DFT results

When KMgAs in P4/nmm, no. 129 (+3% biaxial strain in the (100) plane, other dimensions held) is calculated with PET-OMAD-S (machine-learned potential) (remark: without LO-TO splitting), the highest zone-center phonon frequency is 281 cm-1.

We ran EAM (force field) on CoCu3 in R-3m, no. 166 (remark: without LO-TO splitting) and found that its highest zone-center phonon frequency is 290 cm-1.

When BaPbP in P-6m2, no. 187 is calculated with MACE-MPA-0 (machine-learned potential) (remark: without LO-TO splitting), the highest zone-center phonon frequency is 150 cm-1.

We ran MACE-MPA-0+D3(BJ) (machine-learned potential) on BaSnTi2O6 in I4mm, no. 107 (remark: doubtful: it relaxed to a cell whose proportions differ from the given one's by over 8%; without LO-TO splitting) and found that its highest zone-center phonon frequency is 803 cm-1.

We ran PBE on PtSi in Pm-3m, no. 221 (at 1.5 GPa) (remark: without LO-TO splitting) and found that its highest zone-center phonon frequency is 101 cm-1.

We ran SevenNet-0 (machine-learned potential) on Cs5RbBr6 in P-3m1, no. 164 (remark: without LO-TO splitting) and found that its highest zone-center phonon frequency is 93 cm-1.

When β-HgS is calculated with PET-MAD-S 1.6 (machine-learned potential) (remark: without LO-TO splitting), the highest zone-center phonon frequency is 149 cm-1. Experimentally, HgS (F-43m) has a highest zone-centre phonon of 177 cm⁻¹ (film, optical spectra).

We ran PBE on rock-salt ZrN in Fm-3m (remark: without LO-TO splitting) and found that its highest zone-center phonon frequency is 477 cm-1.

When CaCd2P2 in P-3m1, no. 164 (-1.6% uniaxial strain along [11-20]) is calculated with PBEsol (remark: without LO-TO splitting), the highest zone-center phonon frequency is 259 cm-1.

We ran GFN1-xTB (tight binding) on zinc blende Si0.5Ge0.5 (-0.5% biaxial strain in the (001) plane) (remark: without LO-TO splitting) and found that its highest zone-center phonon frequency is 336 cm-1. In the lab, Si0.5Ge0.5 (diamond-type random alloy, Fd-3m) shows a highest zone-centre phonon of 490 cm⁻¹ (film, 300 K, Raman scattering).

When a sheet of GaSbSe2Te (+4.5% biaxial strain in its plane) is calculated with PBEsol (remark: without LO-TO splitting), the highest zone-center phonon frequency is 197 cm-1.

We ran PET-OMAD-S (machine-learned potential) on IrSi2 in Fm-3m, no. 225 (+1.2% uniaxial strain along [001]) (remark: without LO-TO splitting) and found that its highest zone-center phonon frequency is 309 cm-1.

When rock salt LaTe in Fm-3m, no. 225 is calculated with PBE (remark: without LO-TO splitting), the highest zone-center phonon frequency is 146 cm-1.

When HfSiO4 in Cmmm, no. 65 (-2.4% biaxial strain in the (100) plane) is calculated with PBE (remark: without LO-TO splitting), the highest zone-center phonon frequency is 882 cm-1. As measured, unstrained HfSiO4 (I41/amd) has a highest zone-centre phonon of 1018 cm⁻¹ (Raman spectroscopy).

When Janus SnSSe (-1.5% biaxial strain in the (0001) plane) is calculated with LDA (remark: without LO-TO splitting), the highest zone-center phonon frequency is 320 cm-1.

We ran AM05 on cubic perovskite SrTiO3 (-0.5% uniaxial strain along [001]) (remark: without LO-TO splitting) and found that its highest zone-center phonon frequency is 539 cm-1. Experimentally, unstrained SrTiO3 (cubic perovskite, Pm-3m) has a highest zone-centre phonon of 546 cm⁻¹ (earlier experimental reports).

When hexagonal Li3P in P63/mmc is calculated with PBEsol (remark: without LO-TO splitting), the highest zone-center phonon frequency is 493 cm-1.

We ran PBE on Sn2ZrTiO6 in Pmm2 (remark: without LO-TO splitting) and found that its highest zone-center phonon frequency is 786 cm-1.

When ordered Mg0.5Hg0.5F2 in Cmmm, no. 65 (-0.8% biaxial strain in the (100) plane) is calculated with PBE (remark: without LO-TO splitting), the highest zone-center phonon frequency is 466 cm-1.

We ran PET-OMat-S (machine-learned potential) on Fe6PtNi in P4/mmm, no. 123 (remark: doubtful: it relaxed to a cell whose proportions differ from the given one's by over 8%; without LO-TO splitting) and found that its highest zone-center phonon frequency is 289 cm-1.

When ordered AlAs0.5Sb0.5 in R3m, no. 160 is calculated with PBE (remark: without LO-TO splitting), the highest zone-center phonon frequency is 349 cm-1.

When Mg2ScBiO6 in P4/mmm, no. 123 is calculated with MACE-MPA-0 (machine-learned potential) (remark: without LO-TO splitting), the highest zone-center phonon frequency is 765 cm-1.

When MnPtAs in F-43m, no. 216 is calculated with PET-OMat-S (machine-learned potential) (remark: without LO-TO splitting), the highest zone-center phonon frequency is 191 cm-1.

We ran PET-OMAD-S (machine-learned potential) on PbSi5N8 in F-43m, no. 216 (remark: without LO-TO splitting) and found that its highest zone-center phonon frequency is 1017 cm-1.

We ran MACE-MPA-0 (machine-learned potential) on Cr3Re7 in P3m1, no. 156 (remark: without LO-TO splitting) and found that its highest zone-center phonon frequency is 215 cm-1.

When Mg2MnVO6 in P4/mmm, no. 123 is calculated with PET-OMat-S (machine-learned potential) (remark: without LO-TO splitting), the highest zone-center phonon frequency is 755 cm-1.

We ran CHGNet 0.3.0 (machine-learned potential) on SnGeSTe in R3m, no. 160 (-3.6% biaxial strain in the (0001) plane, other dimensions held) (remark: without LO-TO splitting) and found that its highest zone-center phonon frequency is 155 cm-1.

When CdI2-type SnSe2 (at 2 GPa) is calculated with PBE+D3(BJ) (remark: without LO-TO splitting), the highest zone-center phonon frequency is 243 cm-1.

When Zr3Si3N8 in R-3m, no. 166 is calculated with PET-OMat-S+D3(BJ) (machine-learned potential) (remark: without LO-TO splitting), the highest zone-center phonon frequency is 877 cm-1.

We ran PET-MAD-S 1.6 (machine-learned potential) on HfTi8 in Amm2, no. 38 (remark: without LO-TO splitting) and found that its highest zone-center phonon frequency is 230 cm-1.

When SnSi3C4 in P3m1 (+1.5% biaxial strain in the (0001) plane) is calculated with PBE (remark: without LO-TO splitting), the highest zone-center phonon frequency is 863 cm-1.

We ran PET-MAD-S 1.6 (machine-learned potential) on ZrTi2VC4 in Pmmm, no. 47 (remark: without LO-TO splitting) and found that its highest zone-center phonon frequency is 712 cm-1.